DFT results

monoclinic CuB2PS6 [C2] by HSEsol -> computed lowest direct bandgap 2.24 eV, crystallographic density D_x 3.17 g cm⁻³, decomposition energy ΔE_d (compound minus competing phases) 69 meV/atom
orthorhombic Y2BiGaO6 [Cmc2_1] by HSE -> computed lowest direct bandgap 4.55 eV
tetragonal MnWF5 [I-4] by r²SCAN+U -> maximum magnetic moment on an individual atom 4.10 μB, net magnetization 0.00 T, FM stabilisation energy against the most favourable competing order -34 meV per magnetic atom
cubic TlSbF6 [Fm-3m] by r²SCAN -> net magnetization 0.00 μB/atom
(1 1 1) Heusler YPd2Sb surface by r²SCAN -> work function Φ 4.62 eV
tetragonal VMoO5 [P4/n] by r²SCAN+U -> formation energy from the elements -2.15 eV per atom
orthorhombic K2Li3FeS4 [C222] by r²SCAN -> formation energy from the elements -1.32 eV per atom
monoclinic CrTi2O6 [C2/m] by r²SCAN+U+rVV10 (remark: the magnetic order is undecided) -> net magnetization 0.22 μB/atom
D024 HfPt3 [P63/mmc] by r²SCAN -> cell volume per atom 16.1 Å3/atom; vs observed: volume = 15.83 Å³/atom (diffraction)
BaSrBe4P4 [Cmmm] by r²SCAN -> crystallographic density D_x 3.65 g cm⁻³, decomposition energy ΔE_d (compound minus competing phases) 5 meV/atom, cohesive energy (E_coh) 4.10 eV per atom
tetragonal ThHfTi2O8 [I-4] by r²SCAN -> computed lowest direct bandgap 3.84 eV
monoclinic Lu2AgCuSe4 [P2/m] by r²SCAN -> net magnetization 0.00 μB/atom